Ba3Lu2O6 in I4/mmm, no. 139 by r2SCAN => calculated minimum direct band gap 2.88 eV
LiAlGeO4 in I-4, no. 82 by r2SCAN => mean atomic volume 12.1 Å³ per atom; vs experiment: LiAlGeO4 (R-3): volume = 11.98 Å³/atom (diffraction)
beta-Pu2O3 by the Hubbard-I limit (on PBEsol, with multiplets scaled as the lanthanides' are) => f-ion oxidation state (Hubbard-I) 3, valence-band-to-f charge-transfer energy in the Hubbard-I approximation 5.3 eV
CsSrI2Cl in Pnma, no. 62 by r2SCAN+rVV10 => G 7.6 GPa, Young's modulus E 20.1 GPa
VO in C2/m by r2SCAN+U => maximum local magnetic moment 2.15 μ_B, magnetisation μ_0M 0.00 T, energetic preference for ferromagnetism over the lowest-lying alternative ordering -450 meV per magnetic atom
K2IrAs2 in Amm2, no. 38 by PBE => density ρ 4.98 g cm⁻³, signed distance to the hull of all other phases (positive above) 122 meV atom⁻¹, cohesive energy per atom 3.31 eV atom⁻¹, N(E_F) 0.60 per eV per atom
AgAuBr4 in I4/mcm, no. 140 by rev-vdW-DF2 => total magnetic moment per atom 0.00 Bohr magnetons per atom
LuMg2Rh4Bi in R-3m by r2SCAN => mean atomic volume 16.7 Å³ per atom
Sr(OH)2 in Pnma, no. 62 by DD-r2SCANH with spin-orbit coupling => calculated band gap E_g 8.21 eV
Mn2SnO6 in P42/mnm, no. 136 by r2SCAN+rVV10 => density ρ 5.95 g cm⁻³, cohesive energy per atom 5.04 eV atom⁻¹
MnBr2 in P-3m1, no. 164 by r2SCAN+U+rVV10 => maximum local magnetic moment 4.57 μ_B, magnetisation μ_0M 0.00 T, energetic preference for ferromagnetism over the lowest-lying alternative ordering -1 meV per magnetic atom; vs experiment: ordered moment = 5 μB (CdI2 type, for Mn)
Li3SbSe4 in P-43m by DD-RSH-CAM with spin-orbit coupling => calculated DD-RSH-CAM E_g(min. direct) − E_g(fundamental) 0.03 eV
CsAg2P in I41/amd, no. 141 by HSE06 => total magnetic moment per atom 0.00 Bohr magnetons per atom
Sr2(BN2)(N3) in R-3m by HSE06 => calculated band gap E_g 3.30 eV
TbFeSi2 in Cmcm, no. 63 by PBE => density ρ 6.81 g cm⁻³, signed distance to the hull of all other phases (positive above) 44 meV atom⁻¹, N(E_F) 0.65 per eV per atom
AgTa2F12 in P-1, no. 2 by PBE => maximum local magnetic moment 0.57 μ_B, magnetisation μ_0M 0.04 T, energetic preference for ferromagnetism over the lowest-lying alternative ordering 0.0 meV per magnetic atom
NaAlSiO4 in I-4, no. 82 by r2SCAN => E_form -2.97 eV atom⁻¹; vs experiment: NaAlSiO4 (nepheline, P63): formation enthalpy = -2094.7 kJ/mol (298 K)
SnBr2 in Fm-3m, no. 225, start: r²SCAN by G0W0@r2SCAN => G0W0-corrected r2SCAN minimum direct band gap 4.22 eV, energy of the minimum direct gap above E_g in r²SCAN-based G₀W₀ 0.74 eV; vs experiment: SnBr2 (Pnma): band gap = 3.5 eV (single crystal, 300 K, optical absorption)
TlBaAcCuO5 in P21 by r2SCAN => density ρ 8.53 g cm⁻³, signed distance to the hull of all other phases (positive above) -17 meV atom⁻¹, cohesive energy per atom 4.96 eV atom⁻¹
Mg2Ni3P in R-3m, no. 166 by PBE => E_form -0.49 eV atom⁻¹
Na2CaPbO4 in P2/c by r2SCAN => signed distance to the hull of all other phases (positive above) 10 meV atom⁻¹
GdPdAl3 in I4mm, no. 107 by r2SCAN => total magnetic moment per atom 0.00 Bohr magnetons per atom
Cs2FeO4 in P21/m, no. 11 by PBE => mean atomic volume 25.8 Å³ per atom
monoclinic BiSbO4 in C2/c by PBE => density ρ 7.89 g cm⁻³, signed distance to the hull of all other phases (positive above) -74 meV atom⁻¹, cohesive energy per atom 4.28 eV atom⁻¹